First-principles data

Ga(0001) surface (space group R-3m, rhombohedral), 18.4 Å thick film / GGA-PBEsol / surface energy 0.80 J m⁻² [experimental value: Ga (Cmce): mean surface energy = 0.77 J/m² (293 K)]
Ca2VN3 (space group C2/c), (001) surface, 5.7 Å film / r2SCAN meta-GGA / CBM depth below vacuum 2.51 eV
W2MoS4Se2, Fe substituting for W (next to 6 S) in a sheet, 16.7% Fe / GGA-PBEsol (remark: doubtful: the moment doesn't fit the electron count, so bands are partly filled on this k-mesh) / net μ_spin per cell 1.791 Bohr magnetons / max. atomic spin moment ms 1.065 Bohr magnetons
ordered FeS0.5Se0.5 (space group P4mm, tetragonal), freestanding sheet, 5 ML / GGA-PBE (remark: doubtful) / DOS near EF (about ±0.2 eV) 0.629 states/eV per atom
B8 MgTe(10-10) surface, 18.3 Å thick film / DFT-LDA / calculated min. direct gap 1.366 eV [experimental value: bulk MgTe (F-43m): band gap = 3.5 eV (quoted in the Experimental column of Table 1)]
molybdenite (MoS2) (space group P63/mmc, hexagonal), W_Mo center, +1.5% biaxial strain in the (0001) plane, 1/8 doping / PBE+rVV10L (remark: doubtful: it includes the strain energy of another functional's geometry) / energy of substitution 0.19 eV
CGeSi2(1 0 0) surface (space group Pmn21, orthorhombic), 5.0 Å thick film / GGA-PBE / DOS near EF (about ±0.2 eV) 0.452 states/eV per atom
AlAs2Ga2InSb2 (space group Pm, monoclinic) / PBE+D3(BJ) (remark: doubtful: it includes the strain energy of another functional's geometry) / E_form -0.18 eV per atom
chalcopyrite CuGaSe2, Ag_Cu center, 1 out of 8 / MACE-MPA-0 (machine-learned potential) / energy of substitution 0.25 eV
Si3C (space group P3m1), B substituting for C, 1 in 9 / r2SCAN meta-GGA (remark: doubtful: it includes the strain energy of another functional's geometry) / energy of substitution -1.25 eV
NbTaTi2O8 (space group C2/m) / GGA-PBEsol / V/N 11.1 Å³/atom
Cl6Cs2Ge(1 1 1) surface (space group Fm-3m, cubic), 5.7 Å thick film / LAK (remark: doubtful: it includes the strain energy of another functional's geometry) / surface energy 0.11 J m⁻²
φ-AgIn2(1 0 1) surface, 4.5 Å thick film / GGA-PBE (remark: doubtful) / DOS near EF (about ±0.2 eV) 0.563 states/eV per atom
BrPSbTl(11-20) surface (space group R3m, rhombohedral), 6.0 Å thick film / GGA-PBEsol / average nearest-neighbor distance ⟨dNN⟩ 2.698 Å / separation of the film's two opposite outermost atomic planes 4.884 Å / minimum interatomic distance 2.530 Å
β-N4Si3(0001) surface, 5.9 Å thick film / SevenNet-0 (machine-learned potential) / surface energy 2.64 J m⁻² [experimental value: N4Si3 (phase not stated): mean surface energy = 1.8 J/m² (clean powder surface)]
BiSb(11-20) surface (space group R3m, rhombohedral), 4.4 Å thick film / GGA-PBE / CBM depth below vacuum 4.32 eV